[DFT (r2SCAN)] Zr3Ta3C in Fd-3m: atomic volume = 18.3 A^3/atom
[r2SCAN+U] Co2Mn5O8 in P2_1: atomic volume = 13.2 A^3/atom
[r2SCAN+D4] HgV2O6 in C2/m: atomic volume = 13.4 A^3/atom [expt.: HgV2O6 (Pbca): volume = 11.81 Å³/atom (diffraction)]
[DFT (r2SCAN)] Rb2CdZn2GeTe6 in C2/c: atomic volume = 36.2 A^3/atom
[rev-vdW-DF2] TlBi2As2 in R-3m: atomic volume = 27.7 A^3/atom
[DFT (r2SCAN)] Na2InGaSn4 in I-42d: atomic volume = 28.6 A^3/atom
[hybrid DFT (HSE06)] orthorhombic LaInO3 in Pnma: atomic volume = 14.0 A^3/atom [expt.: volume = 13.97 Å³/atom (295 K, diffraction)]
[HSEsol] Ba3GaN3 in Pnma: atomic volume = 22.1 A^3/atom